Computed values

When Sc<sub>5</sub>Ga<sub>3</sub> (P6<sub>3</sub>/mcm) is calculated with vdW-DF2, the formation energy is -0.43 eV per atom. In the lab, it shows a formation enthalpy of -475.2 kJ/mol, or -0.6156 eV/atom (powder, 298 K, direct synthesis calorimetry). When SrMg<sub>3</sub>SiN<sub>4</sub> (I4<sub>1</sub>/a) is calculated with B3LYP, the volume is 12.7 Å³ per atom. In the lab, SrMg3SiN4 (I41/a) shows a volume of 12.40 Å³/atom (293 K, diffraction).